Compound & Symmetry & Case & Theory & Remark & Result & measured \\
\hline
Ru3NiCuAl3 & Amm2 & - & DFT-PBE & - & density of states within about 0.2 eV of the Fermi level 0.936 states/eV per atom & - \\
FeTe & Cmcm & - & rSCAN & - & density of states within about 0.4 eV of the Fermi level 0.703 states/eV per atom; largest spin moment on one atom 2.158 μB & FeTe (P4/nmm): ordered moment 2 μB (for Fe, approximate value, slight excess Fe, neutron diffraction) \\
Al$_{2}$SeS & - & freestanding sheet, +1.5% in-plane biaxial strain & DFT-PBEsol & - & electron affinity 4.10 eV & - \\
rock-salt silicon carbide & - & - & PET-OMAD-S (machine-learned potential) & - & energy relative to the R3m structure 657.5 meV/atom & - \\
Mg$_{2}$Zn$_{3}$O$_{5}$ & Imm2, no. 44 & - & DFT-PBE & - & formation energy -1.89 eV per atom & - \\
B4NPAs2 & P-42m & - & DFT-PBEsol & - & density 4.518 g/cm³; mean distance to the nearest neighbour 1.817 Å; lattice constant a 4.429 Å; lattice constant c 4.460 Å; mean distance from the B site to its first shell of neighbours 1.704 Å & - \\
TaW$_{6}$ & C2/m, no. 12 & (001) biaxial strain, ε$_{∥}$ = -3.6%, ε$_{⊥}$ = 0 & r2SCAN+SOC & doubtful: the k-mesh, or the interpolation on it, may be too coarse & density of states within about 0.2 eV of the Fermi level 0.354 states/eV per atom & - \\
Fe5Co4Ni & P4/mmm & +1% biaxial strain in the (001) plane & DFT-PBEsol & - & calculated band gap 0.00 eV & - \\
Bi$_{4}$Te$_{2}$Se & R$\bar{3}$m, no. 166 & - & PBE+D3(BJ) & without LO-TO splitting & highest zone-center phonon frequency 140 cm⁻¹ & - \\
GeSi$_{2}$ & C2/m, no. 12 & - & GW (G₀W₀@PBEsol) & - & calculated smallest direct gap 1.521 eV & - \\
PtCo2Ni & P3m1 & - & EAM (force field) & - & volume 11.9 Å³ per atom & - \\
InScO$_{3}$ & P2/m, no. 10 & - & SevenNet-0 (machine-learned potential) & - & shear modulus (Hill average) 33.13 GPa; Young's modulus (Hill average) 91.63 GPa; Poisson's ratio (Hill average) 0.383; longitudinal speed of sound in a polycrystal 5.570 km/s; transverse speed of sound in a polycrystal 2.426 km/s; elastic Debye temperature 353.8 K & - \\
rock-salt lanthanum antimonide & - & - & DFT-PBE & - & volume 35.0 Å³ per atom & volume 34.17 Å³/atom (diffraction) \\
Mn6AuGaC2 & P4/mmm & +0.5% biaxial strain in the (100) plane & SevenNet-l3i5 (machine-learned potential) & - & energy relative to the unstrained cell 0.496 meV/atom; mean in-plane stress, positive in tension 1.323 GPa & - \\
ThPd & Pnma & +0.5% biaxial strain in the (001) plane & DFT (r2SCAN) & - & volume 24.5 Å³ per atom & unstrained ThPd (Pnma): volume 24.25 Å³/atom (diffraction) \\
Ge$_{2}$ZrHfO$_{6}$ & P4/mmm, no. 123 & - & DFT (r2SCAN) & doubtful: it includes the strain energy of another functional's geometry & formation energy -2.25 eV per atom & - \\